Computed values

As measured, GaP (F-43m) has a volume of 20.24 Å³/atom (diffraction). According to DFT-PBE, wurtzite GaP in P63mc has a volume of 20.9 Å³/atom. According to DFT-PBE, Zn6AlSn in No. 166 has a volume of 18.1 Å³/atom. At the DFT (r2SCAN) level, KLaHfTiO6 in No. 216 (at a pressure of 6 GPa) shows a volume of 12.4 Å³/atom. Measurements on K (Im-3m) find a volume of 71.77 Å³/atom (66 K, diffraction). At the SevenNet-l3i5 (machine-learned potential) level, K in Fm-3m shows a volume of 75.0 Å³/atom.